Simulation summary

According to PBEsol, Hf3Rh2Cu (P4/mmm) has a formation energy per atom of -0.60 eV atom⁻¹.

At the PBEsol level, intermetallic ZrTa2Ti3 (P4/mmm) shows a formation energy per atom of 0.08 eV atom⁻¹.

According to HSE06, ZrAg2In (P2/m) has a formation energy per atom of -0.10 eV atom⁻¹.

According to SCAN, intermetallic WCu2Ni (I4/mmm) (remark: doubtful: it includes the strain energy of another functional's geometry) has a formation energy per atom of 0.38 eV atom⁻¹.

At the LAK level, Ag2CaGeS4 (I222) (remark: doubtful: it includes the strain energy of another functional's geometry) shows a formation energy per atom of -0.86 eV atom⁻¹.

According to MACE-MPA-0 (machine-learned potential), the strontium barium telluride Sr4BaTe5 (I4/mmm) has a formation energy per atom of -1.76 eV atom⁻¹.

At the r2SCAN+rVV10 level, InCaSCl (R3m) shows a formation energy per atom of -1.79 eV atom⁻¹.

According to HSE06, the cobalt platinum nitride Co3PtN (Pm-3m) has a formation energy per atom of -0.14 eV atom⁻¹.

At the HSE06 level, Pb2Mg2Cs4As3P (Fmm2) shows a formation energy per atom of -0.42 eV atom⁻¹.

According to r2SCAN, RuNa2O2Cl4 (I4/mmm) has a formation energy per atom of -1.26 eV atom⁻¹.

According to LDA, intermetallic TiNi2Al (P63/mmc) (remark: doubtful: it includes the strain energy of another functional's geometry) has a formation energy per atom of -0.59 eV atom⁻¹.

According to r2SCAN+rVV10, the nickel aluminum silicide Ni2AlSi2 (P-3m1) has a formation energy per atom of -0.43 eV atom⁻¹.

According to r2SCAN, LaBaS2F (P4/nmm) has a formation energy per atom of -2.96 eV atom⁻¹.

As measured, HfTiO4 (orthorhombic alpha-PbO2 type, disordered, Pbcn) has a formation enthalpy of -2034 kJ/mol (powder, 298 K, oxide-melt solution calorimetry with tabulated oxide enthalpies). At the HSE06 level, the hafnium titanium oxide HfTiO4 (I41md) shows a formation energy per atom of -3.37 eV atom⁻¹.

At the r2SCAN level, the calcium ruthenium cobalt arsenide CaRuCoAs2 (I-4m2) shows a formation energy per atom of -0.64 eV atom⁻¹.

At the optB88-vdW level, Na4K2Rb2SeS3 (I4mm) (remark: doubtful: it includes the strain energy of another functional's geometry) shows a formation energy per atom of -1.25 eV atom⁻¹.

At the r2SCAN level, the magnesium lead sulfide Mg2Pb3S5 (R-3m) shows a formation energy per atom of -1.02 eV atom⁻¹.

According to SevenNet-0 (machine-learned potential), the praseodymium manganese silicide PrMnSi (P4/nmm) (remark: doubtful: it relaxed to a cell whose proportions differ from the given one's by over 8%) has a formation energy per atom of -0.52 eV atom⁻¹.

According to MACE-MPA-0 (machine-learned potential), YCaB2O6 (R-3) has a formation energy per atom of -2.91 eV atom⁻¹.

At the HSE06 level, In2GaAlTe4 (C2) shows a formation energy per atom of -0.36 eV atom⁻¹.

According to LDA, Ge2TeSe3 (P-3m1) has a formation energy per atom of -0.10 eV atom⁻¹.

According to TM, the silver magnesium iodide Ag2MgI4 (P-42m) has a formation energy per atom of -0.67 eV atom⁻¹.

At the r2SCAN-L level, LiSi2As3 (Imm2) shows a formation energy per atom of -0.23 eV atom⁻¹.

According to LDA, the cesium palladium hydride Cs2PdH6 (Fm-3m) has a formation energy per atom of -0.39 eV atom⁻¹.

At the PET-MAD-S 1.6+D3(BJ) (machine-learned potential) level, SbSeS (Cm) shows a formation energy per atom of -0.27 eV atom⁻¹.

At the PBEsol+D3 level, Ga2CaSe2Te2 (Cccm) (remark: doubtful: it includes the strain energy of another functional's geometry) shows a formation energy per atom of -0.82 eV atom⁻¹.

At the PET-OMat-S (machine-learned potential) level, intermetallic Fe5W3 (R32) shows a formation energy per atom of 0.14 eV atom⁻¹.

According to MACE-MPA-0 (machine-learned potential), the rubidium copper oxide RbCu3O2 (P-3m1) has a formation energy per atom of -0.81 eV atom⁻¹.

At the BEEF-vdW level, K3Rb3OSe2 (Fmm2) shows a formation energy per atom of -1.05 eV atom⁻¹.

At the rev-vdW-DF2 level, the cesium potassium platinum selenide CsKPt3Se4 (Fmm2) (remark: doubtful: it relaxed to a cell whose proportions differ from the given one's by over 8%) shows a formation energy per atom of -0.61 eV atom⁻¹.

At the r2SCAN-L level, intermetallic TaPt8 (I4/mmm) shows a formation energy per atom of -0.40 eV atom⁻¹.

According to PBEsol, intermetallic Ni5Li (P4/mmm) has a formation energy per atom of 0.04 eV atom⁻¹.